Calculated properties

compound & symmetry & case & functional & remark & result & experiment \\
\hline
half-Heusler HfPtSn & - & - & DFT-LDA & without LO-TO splitting & highest zone-center phonon frequency 177 cm-1 & - \\
Ti2CSe2 & I4/mmm & - & rVV10 & - & bulk modulus 52 GPa & - \\
high cristobalite (SiO$_2$) & - & - & DFT (PBE) & - & volume 17.3 Å³/atom & volume = 15.04 Å³/atom (diffraction) \\
Fe & Im$\bar{3}$m & - & DFT-LDA & doubtful & elastic constant C12 200.0 GPa & C12 = 136 GPa (bcc, single crystal, 300 K, adiabatic) \\
ordered Hf$_{0.5}$Ti$_{0.5}$N & P4/mmm & - & DFT (r2SCAN) & - & elastic Debye temperature 646.8 K & - \\
CoNi$_3$Si$_8$ & P4/mmm & - & DFT-LDA & - & density of states within about 0.4 eV of the Fermi level 0.222 states/eV per atom & - \\
BaMn$_3$Fe$_4$O$_{12}$ & C2/m & - & PBE+U & - & volume 11.0 Å³/atom & - \\
IrCo$_2$Ni & Pmm2 & - & PET-OMat-S (machine-learned potential) & - & shear modulus (Hill average) 105.6 GPa; Young's modulus (Hill average) 266.8 GPa; Poisson's ratio (Hill average) 0.263; longitudinal speed of sound in a polycrystal 5.058 km/s; transverse speed of sound in a polycrystal 2.868 km/s; elastic Debye temperature 415.6 K & - \\
As$_2$SeTe$_2$ & R$\bar{3}$m & - & hybrid DFT (HSE06) & - & calculated band gap 0.55 eV & As2SeTe2 (amorphous): optical gap = 0.89 eV (optical absorption edge) \\
Si$_2$As$_2$O & Cmc2$_1$ & -1.5% biaxial strain parallel to (100) & DFT (PBEsol) & - & volume 19.2 Å³/atom & - \\
NaBiSn2O6 & C2/m & - & MACE-MPA-0 (machine-learned potential) & without LO-TO splitting & highest zone-center phonon frequency 689 cm-1 & - \\
Mn$_2$IrCoGe$_2$ & P$\bar{6}$m2 & - & DFT (r2SCAN) & doubtful: it includes the strain energy of another functional's geometry & formation energy -0.21 eV/atom & - \\
Li4TaIr3O8 & R-3m & - & DFT (PBEsol) & - & density 9.648 g/cm³; mean distance to the nearest neighbour 2.068 Å; lattice constant a 6.015 Å; lattice constant c 15.05 Å; mean distance from the Ir site to its 6 nearest neighbours 2.168 Å & - \\
ScInGa$_2$O$_6$ & P$\bar{3}$m1 & (0001) biaxial strain, ε$_∥$ = +2%, ε$_⊥$ = 0 & DFT (PBEsol) & - & energy relative to the unstrained cell 10.91 meV/atom; mean in-plane stress, positive in tension 7.813 GPa & - \\
ScAgZr2O6 & I-42m & - & DFT (PBEsol) & - & formation energy -2.81 eV/atom & - \\
Pd2SeTe & - & sheet & optB88-vdW & doubtful & work function 5.51 eV & - \\